[r2SCAN+rVV10] Y₂RhGa [P2₁/m]: formation energy = -0.77 eV/atom
[r²SCAN] Zr₃Ga₃Al [C2/m]: volume = 18.6 Å³/atom
[r²SCAN] Ba₄BiAu₇F₃₂ [P1]: density = 6.21 g/cm³, energy above competing phases = 19 meV/atom, cohesive energy = 3.63 eV/atom
[r²SCAN] Y31ZrAg32 [Im-3m]: net magnetic moment = 0.00 μB/atom
[HSE06] Pb₅TeO₈ [P2₁/c]: computed least direct gap = 3.39 eV, density = 8.63 g/cm³, energy above competing phases = -19 meV/atom
[r2SCANh] Pt7Sn8TcS8 [P1]: computed band gap = 0.97 eV
[OFR2] FeCo₂ [I4/mmm]: density = 8.78 g/cm³, states at Fermi level = 0.67 per eV per atom
[r²SCAN] TaNb₄W₄ (310) [I4/mmm]: surface energy = 3.15 J/m2
[r²SCAN] Pd7B3 [P63mc], (11-20) surface: surface energy = 1.64 J/m2
[a hybrid's calculation of manganese's light (HSE06 ΔSCF on r2SCAN+U's structure, scaled to measurement)] MgHfF₆ [Fm3̄m]: energy of Mn²⁺'s emission = 2.197 eV
[G0W0 from r2SCAN, with the vacuum from r2SCAN] Y₂ScN₃ (101̄2) [P3̄m1]: ionisation energy by G0W0 = 4.05 eV, electron affinity by G0W0 = 2.97 eV
[r²SCAN] Ca₂Rh₃Sn₅ (021) [Cmc2₁]: surface energy = 0.90 J/m2
[derived from HSE06, and from the study of self-trapping (r2SCAN, with the carrier's self-interaction removed), with any spin-orbit correction] cubic pyrochlore Ca₂Ta₂O₇: computed band gap, with any spin-orbit shift, less the depth of the self-trapped electron's level = 2.89 eV
[r²SCAN] GaSnO₂ (011̄8) [R3̄m]: work function = 3.69 eV
[r²SCAN] YSc₂Te [Pnma] (remark: the magnetic order is undecided): largest atomic moment = 0.35 μB, magnetisation = 0.02 T, size of the spin polarisation at Fermi level = 2 %
[r²SCAN] Fe₁₄CoAl [R3m]: formation energy = -0.08 eV/atom
[r2SCAN+rVV10] Zn2TeS [Pna21], (010) surface: surface energy = 0.48 J/m2
[r2SCAN+rVV10] Ce₂Ag₅CdTe₆ [P1]: largest atomic moment = 1.29 μB, magnetisation = 0.09 T, lead of parallel spins over the best other order = 1 meV per magnetic atom
[r²SCAN] Ti₃Ge₂ (221) [P4/mbm]: surface energy = 1.79 J/m2
[HSE06] CdZnSi₂P₄ [I4̄]: computed band gap = 2.12 eV
[r²SCAN] Sc₅Te₈ [C2/m]: density = 5.16 g/cm³, energy above competing phases = 28 meV/atom, cohesive energy = 4.30 eV/atom, states at Fermi level = 0.30 per eV per atom
[r²SCAN] Y₃Zr₂N₄ [P3̄m1], neutral vacant N site: change of the net moment by a vacancy = 0.07 μB
[r²SCAN] Dy₃Fe₂Si₃ [Cmcm]: formation energy = -0.65 eV/atom
[r²SCAN] Ba₆Pd (010) [Pnma]: surface energy = 0.29 J/m2